Q: What does isotropic Eliashberg theory in PBEsol give for Mo2Ti2C3 in C2/m?
A: The isotropic Migdal–Eliashberg critical temperature is 0.0 K.

Task: estimate the isotropic Eliashberg theory in r2SCAN result for Zr6ON5 in C2/m.
Answer: isotropic Migdal–Eliashberg critical temperature 19.2 K

Q: What does isotropic Eliashberg theory in r2SCAN give for Cs2AgCd in R3m?
A: The isotropic Migdal–Eliashberg critical temperature is 0.0 K.

In experiments on W2Zr (Fd-3m), the superconducting temperature is 2.16 K.
Task: estimate the Eliashberg theory (on r2SCAN's linear response, with PBEsol's spin-orbit correction) result for W2Zr in Fd-3m (spin-orbit: if heavy).
Answer: isotropic Migdal–Eliashberg critical temperature 0.0 K, anisotropic Eliashberg Tc (r2SCAN, with any spin-orbit correction) 0.0 K, electron-phonon coupling constant 0.21, logarithmic average phonon frequency ω_log in r2SCAN, including any spin-orbit correction 17.9 meV, r2SCAN electronic specific heat coefficient γ, including any spin-orbit correction 3.62 mJ/(mol K²) and λ × mean-squared phonon energy from r2SCAN (SOC correction included, if any) 79 meV²

As measured, OsScB2 (Pnma) has a superconducting temperature of 1.34 K (B2LuRu type).
Q: What does isotropic Eliashberg theory in r2SCAN give for OsScB2 in Pnma?
A: The isotropic Migdal–Eliashberg critical temperature is 2.9 K.

Q: What does isotropic Eliashberg theory in PBEsol give for ScWC2 in I41/amd?
A: The isotropic Migdal–Eliashberg critical temperature is 6.6 K.

Task: estimate the isotropic Eliashberg theory in r2SCAN result for CuRhNd in Imma.
Answer: isotropic Migdal–Eliashberg critical temperature 0.0 K

In the lab, NbSi2 (P6222) shows a superconducting temperature of 0.13 K.
Task: estimate the isotropic Eliashberg theory in r2SCAN result for C40 NbSi2.
Answer: isotropic Migdal–Eliashberg critical temperature 0.2 K

Q: What does isotropic Eliashberg theory in r2SCAN give for ZrGeSi in C2/c?
A: The isotropic Migdal–Eliashberg critical temperature is 0.5 K.

Q: What does isotropic Eliashberg theory in r2SCAN give for Sc5Ge2Bi2 in Cmce?
A: The isotropic Migdal–Eliashberg critical temperature is 0.0 K.

Q: What does isotropic Eliashberg theory in r2SCAN give for Heusler Cu2ZrAl in Fm-3m?
A: The isotropic Migdal–Eliashberg critical temperature is 0.1 K.

Task: estimate the isotropic Eliashberg theory in r2SCAN result for MnP-type MoAs.
Answer: isotropic Migdal–Eliashberg critical temperature 1.3 K

Task: estimate the isotropic Eliashberg theory in r2SCAN result for Zr5N6 in C2/m.
Answer: isotropic Migdal–Eliashberg critical temperature 12.2 K

Q: What does isotropic Eliashberg theory in r2SCAN give for Ga8Rh3Ho3 in Immm?
A: The isotropic Migdal–Eliashberg critical temperature is 2.3 K.

Task: estimate the isotropic Eliashberg theory in r2SCAN result for orthorhombic AlPdY.
Answer: isotropic Migdal–Eliashberg critical temperature 0.1 K

Task: estimate the isotropic Eliashberg theory in PBEsol result for PtHoGe in Pnma.
Answer: isotropic Migdal–Eliashberg critical temperature 0.7 K

In experiments on RuB2 (Pmmn), the superconducting temperature is 1.5 K (by magnetic susceptibility, on a polycrystal).
Task: estimate the isotropic Eliashberg theory in r2SCAN result for orthorhombic RuB2.
Answer: isotropic Migdal–Eliashberg critical temperature 0.5 K

Task: estimate the isotropic Eliashberg theory in r2SCAN result for ZrNbC2 in C2/m (spin-orbit: if heavy).
Answer: isotropic Migdal–Eliashberg critical temperature 5.8 K

Task: estimate the isotropic Eliashberg theory in r2SCAN result for SrSi6 in Cmcm.
Answer: isotropic Migdal–Eliashberg critical temperature 1.0 K

Q: What does isotropic Eliashberg theory in r2SCAN give for Zn3Pd2Sr in P6/mmm?
A: The isotropic Migdal–Eliashberg critical temperature is 0.2 K.

Task: estimate the isotropic Eliashberg theory in PBEsol result for La3ZnO in Imma.
Answer: isotropic Migdal–Eliashberg critical temperature 0.5 K

Task: estimate the isotropic Eliashberg theory in r2SCAN result for NbZr3C in C2/m.
Answer: isotropic Migdal–Eliashberg critical temperature 0.7 K

Q: What does isotropic Eliashberg theory in r2SCAN give for Rh3S8 in R-3?
A: The isotropic Migdal–Eliashberg critical temperature is 0.4 K.

Task: estimate the isotropic Eliashberg theory in r2SCAN result for VTi2C3 in Immm.
Answer: isotropic Migdal–Eliashberg critical temperature 4.0 K

Measurements on RhNbP (Pnma) find a superconducting temperature of 4.08 K (C37 (Co2Si type)).
Task: estimate the isotropic Eliashberg theory in PBEsol result for RhNbP in Pnma.
Answer: isotropic Migdal–Eliashberg critical temperature 7.6 K

Q: What does isotropic Eliashberg theory in r2SCAN give for MgLa3N in Pm-3m?
A: The isotropic Migdal–Eliashberg critical temperature is 1.7 K.

Q: What does isotropic Eliashberg theory in r2SCAN give for YZr2N3 in I4/mmm?
A: The isotropic Migdal–Eliashberg critical temperature is 8.2 K.

Q: What does isotropic Eliashberg theory in r2SCAN give for ZrTi3N4 in R-3m?
A: The isotropic Migdal–Eliashberg critical temperature is 12.2 K.

Experimentally, Al3Pd2La (P6/mmm) has a superconducting temperature of 0.8 K.
Task: estimate the isotropic Eliashberg theory in r2SCAN result for Al3Pd2La in P6/mmm.
Answer: isotropic Migdal–Eliashberg critical temperature 0.5 K

Q: What does isotropic Eliashberg theory in r2SCAN give for Sc4TiN5 in I4/mmm?
A: The isotropic Migdal–Eliashberg critical temperature is 0.6 K.

In the lab, RuScSi (Pnma) shows a superconducting temperature of 2.35 K (with a transition spread from 2.0 to 2.9 K, from the heat capacity's jump, on a polycrystal).
Q: What does isotropic Eliashberg theory in r2SCAN give for orthorhombic RuScSi (spin-orbit: if heavy)?
A: The isotropic Migdal–Eliashberg critical temperature is 4.3 K.

Task: estimate the isotropic Eliashberg theory in PBEsol result for rock-salt LaO in Fm-3m.
Answer: isotropic Migdal–Eliashberg critical temperature 2.7 K